a random zinc-blende GaAs0.25Sb0.75 alloy by r2SCAN => a 6.015 Å, average arsenic-gallium bond length 2.497 Å, average gallium-antimony bond length 2.643 Å
rock salt AlN with Ca on 8.33% of the cation sites and Ti on 8.33% of the cation sites, stress-free, one quasi-random Al40Ca4Ti4N48 cell by LDA (remark: not checked against measurements) => a 4.104 Å
h-BN-like ZnO with 50% Cd substitution on the cation sublattice, layers constrained to be planar, stress-free, one quasi-random Zn24Cd24O48 cell by r2SCAN+rVV10 (remark: not checked against measurements) => a 3.620 Å, c lattice parameter 4.620 Å
SrZn2 (space group Imma), axes a < c < b by r2SCAN => lattice constant a 4.750 Å, b-axis lattice constant 7.728 Å, unit-cell parameter c 7.641 Å [experimental value: a = 4.779, b = 7.795, c = 7.82 Å (diffraction, on the paper's own axes)]
In-doped polar orthorhombic ZrO2 (Pca2₁) with In on 6.25% of cation sites and charge-compensating vacancies on 1.56% of O sites, (001) film at +2% biaxial strain, one quasi-random Zr30In2O63 cell by PBEsol (remark: not checked against measurements) => a 5.362 Å, unit-cell parameter b 5.161 Å, c lattice parameter 5.027 Å
arsenic-substituted GaN in the wurtzite structure at an anion-site concentration of 8.33%, stress-free, Ga48N44As4 cell by r2SCAN+rVV10 (remark: not checked against measurements) => a 3.242 Å, c lattice parameter 5.281 Å
wurtzite Al0.67Sc0.33N with C on 4.17% of the anion sites and O on 4.17% of the anion sites, stress-free, one quasi-random Al32Sc16C2N44O2 cell by PBEsol (remark: not checked against measurements) => a 3.283 Å, c lattice parameter 4.935 Å
wurtzite GaN containing 25 at.% scandium relative to total cations, (0001) film at +3% biaxial strain, one quasi-random Ga36Sc12N48 cell by r2SCAN (remark: not checked against measurements) => a 3.371 Å, c lattice parameter 5.066 Å
Ce-alloyed polar Pca2₁ ZrO2 with Ce on 6.25% of cation sites, (111) film at -3% biaxial strain, one quasi-random Zr30Ce2O64 cell by PBEsol (remark: not checked against measurements) => a 5.199 Å, unit-cell parameter b 5.034 Å, c lattice parameter 5.065 Å
Zn/Ti co-doped rocksalt AlN with 25% Zn and 25% Ti on the cation sites, stress-free, one quasi-random Al24Zn12Ti12N48 cell by r2SCAN (remark: not checked against measurements) => a 4.172 Å
rutile-phase TiO2, (110) film strained 50% of the way to the lattice of SnO2, space group Ima2, the ideal rutile cell's axes a ≤ b by PBEsol (remark: not checked against measurements; its symmetry isn't settled) => lattice constant a 4.604 Å, b lattice parameter 4.604 Å, unit cell parameter c 3.075 Å, V per formula unit 32.57 Å³, largest departure of a unit-cell angle from 90° 1.9 deg
layered hexagonal (held flat) GaN with Sc on 8.33% of the cation sites, clamped to the wurtzite phase's (0001) plane at -1% biaxial strain, one quasi-random Ga44Sc4N48 cell by PBEsol (remark: not checked against measurements) => a 3.178 Å, c lattice parameter 5.160 Å
zinc-blende-type AlN alloyed with Cr at a cation fraction of 16.7%, stress-free, one quasi-random Al40Cr8N48 cell by LDA (remark: not checked against measurements) => a 4.352 Å
wurtzite GaN containing 16.7 at.% scandium relative to total cations, (0001) film at -2% biaxial strain, one quasi-random Ga40Sc8N48 cell by PBEsol (remark: not checked against measurements) => a 3.173 Å, c lattice parameter 5.280 Å
RP-type layered perovskite Ba3Zr2O7, (001) film at +2% biaxial strain, space group Cmcm, the ideal Ruddlesden-Popper cell's axes a ≤ b by LDA (remark: not checked against measurements; its symmetry isn't settled) => lattice constant a 4.232 Å, b lattice parameter 4.232 Å, unit cell parameter c 21.173 Å, V per formula unit 189.62 Å³, average cation–anion–cation bond angle between linked octahedra 173.2 deg
zinc-blende-type Ga0.75Sc0.25N alloyed with Al at a cation fraction of 50%, stress-free, one quasi-random Al24Sc12Ga12N48 cell by PBEsol => a 4.524 Å
polar orthorhombic (Pca21) ZrO2 with Ca on 3.12% of the cation sites, compensating vacancies on 1.56% of the O sites and uncompensated vacancies on 3.12% of the O sites, stress-free, one quasi-random Zr31CaO61 cell by r2SCAN+rVV10 (remark: not checked against measurements) => a 5.271 Å, unit-cell parameter b 5.062 Å, c lattice parameter 5.089 Å
rutile TiO2 codoped with 1 Al_Ti and 1 F_O per 8 f.u., lowest arrangement found, (110) film at +2% biaxial strain, space group P1, the ideal rutile cell's axes a ≤ b by PBEsol (remark: not checked against measurements) => lattice constant a 4.600 Å, b lattice parameter 4.603 Å, unit cell parameter c 2.993 Å, V per formula unit 31.68 Å³, largest departure of a unit-cell angle from 90° 0.8 deg
polar orthorhombic (Pca21) HfO2 with In on 12.5% of the cation sites and Nb on 12.5% of the cation sites, stress-free, one quasi-random Hf24In4Nb4O64 cell by HSE06 (remark: not checked against measurements) => a 5.263 Å, unit-cell parameter b 5.019 Å, c lattice parameter 5.064 Å
rutile-phase SnO2, stress-free, space group P42/mnm, the ideal rutile cell's axes a ≤ b by PBEsol => lattice constant a 4.769 Å, b lattice parameter 4.769 Å, unit cell parameter c 3.211 Å, V per formula unit 36.52 Å³
epsilon1-Cu3Ge (space group Pmmn), axes a < c < b by r2SCAN => lattice constant a 4.169 Å, b-axis lattice constant 5.235 Å, unit-cell parameter c 4.530 Å [experimental value: a = 4.2 Å (on the paper's own axes)]
B19 IrMo (space group Pmma), axes b < a < c by RPBE => lattice constant a 4.472 Å, b-axis lattice constant 2.786 Å, unit-cell parameter c 4.865 Å [experimental value: a = 4.429, b = 2.752, c = 4.804 Å (diffraction, on the paper's own axes)]
wurtzite GaN containing 8.33 at.% gadolinium relative to total cations, (0001) film at 0% biaxial strain, one quasi-random Ga44Gd4N48 cell by r2SCAN+rVV10 (remark: not checked against measurements) => a 3.235 Å, c lattice parameter 5.220 Å
wurtzite GaN containing 16.7 at.% yttrium relative to total cations, (0001) film at -2% biaxial strain, one quasi-random Ga40Y8N48 cell by PBEsol (remark: not checked against measurements) => a 3.222 Å, c lattice parameter 5.336 Å